Computed values

[DFT-PBE] zircon-type yttrium orthoarsenate [I4₁/amd]: heat of formation = -2.4 eV/atom
[r2SCAN0] rock-salt manganous oxide [Fm3̄m]: heat of formation = -2.1 eV/atom [lab value: formation enthalpy -385.1 kJ/mol (cubic, 298 K)]
[MS2] Lu2O3 [Ia-3]: unit-cell edge length a = 10.355 Å [lab value: a = 10.38 Å (cubic bixbyite, 300 K, powder XRD)]
[HSE06+D3] perovskite praseodymium scandium oxide (remark: 4f levels left out): calculated Eg = 6.2 eV [lab value: band gap 4.74 eV]
[BLYP] ordered chalcopyrite zinc tin diphosphide: bulk modulus B0 = 54 GPa [lab value: bulk modulus 69.4 GPa (chalcopyrite, 298 K)]
[MS2] Cs2HgSe2 [Pbam]: unit-cell edge length a = 8.328 Å, lattice constant b = 10.445 Å, cell length c = 4.790 Å [lab value: a = 8.185, b = 10.33, c = 4.711 Å (single crystal, 100 K, single-crystal X-ray diffraction, on the paper's own axes)]
[revPBE] chromous fluoride [P2₁/c]: cell volume per atom = 15 A^3/atom [lab value: volume 12.96 Å³/atom (diffraction)]
[r2SCAN0] dioptase (CuSiO₃·H₂O): cell volume per atom = 10 A^3/atom [lab value: volume 9.99 Å³/atom (diffraction)]
[PBE+D3] indium monoiodide [Cmcm] (remark: of the electrons alone, at long wavelengths): index of refraction (n) = 3.16, Δn = 0.275
[r2SCAN+rVV10] dicobalt boride [I4/mcm]: spin magnetic moment μS on the cobalt atom = 1.42 Bohr magnetons [lab value: ordered moment 0.81 μB (single crystal, for Co, magnetometry)]
[PBEsol, at 300 K with vibrations, on the crystal relaxed again in that] cubic sodium chlorate: cell volume per atom = 15 A^3/atom [lab value: volume 14.12 Å³/atom (diffraction)]
[r2SCAN+D3] beryllium aluminium oxide [Pnma]: single-crystal elastic constant C33 = 541 GPa, single-crystal elastic constant C44 = 152 GPa, single-crystal elastic constant C66 = 153 GPa